Simulation summary

molybdenum mononitride (MoN) [P63/mmc] / r²SCAN / ΔHf -0.50 eV atom⁻¹ [experiment: MoN (phase not stated): formation enthalpy -17 kcal/mol]
B20 ruthenium monosilicide / r2SCAN+rVV10 / ΔHf -0.66 eV atom⁻¹ [experiment: RuSi (phase not stated): formation enthalpy -15.9 kcal/mol (298 K)]
Ti4AgN2 [Cmcm] / r²SCAN / ΔHf -1.14 eV atom⁻¹
D022 ZrAl3 [I4/mmm] / r²SCAN / ΔHf -0.49 eV atom⁻¹ [experiment: ZrAl3 (D023 tetragonal (tI16), I4/mmm): formation enthalpy -206.4 kJ/mol, or -0.5348 eV/atom (298 K, solution calorimetry in liquid Al)]
half-Heusler TiCoSb [F-43m] / r²SCAN / ΔHf -0.65 eV atom⁻¹
RbAu3Ge2 [Pmmn] / r²SCAN / ΔHf -0.22 eV atom⁻¹
Po2TeSe6 [C2/m] / r2SCAN+D4 / ΔHf -0.08 eV atom⁻¹
YCr(BO3)2 [R-3] / r2SCAN+rVV10 / ΔHf -2.98 eV atom⁻¹
rhodium monosilicide (RhSi) [P21/c] / r²SCAN / ΔHf -0.82 eV atom⁻¹ [experiment: RhSi (P213): formation enthalpy -122.17 kJ/mol]
Dy2Cd3 [Cmcm] / r²SCAN / ΔHf -0.35 eV atom⁻¹
Bi2Te3-type indium sesquitelluride / r2SCAN+rVV10 / ΔHf -0.37 eV atom⁻¹ [experiment: In2Te3 (F-43m): formation enthalpy -191.7 kJ/mol]
GaSe2 [P-1] / HSE06+D3 / ΔHf -0.49 eV atom⁻¹
BaTaS3 [P63/mmc] / r2SCAN+rVV10 / ΔHf -1.78 eV atom⁻¹
MgZnSn2As2P2 [C2] / r²SCAN / ΔHf -0.33 eV atom⁻¹
Y4CuTe3 [Cmcm] / r²SCAN / ΔHf -1.20 eV atom⁻¹
indium antimonate (InSbO4) [P2/c] / r²SCAN / ΔHf -1.71 eV atom⁻¹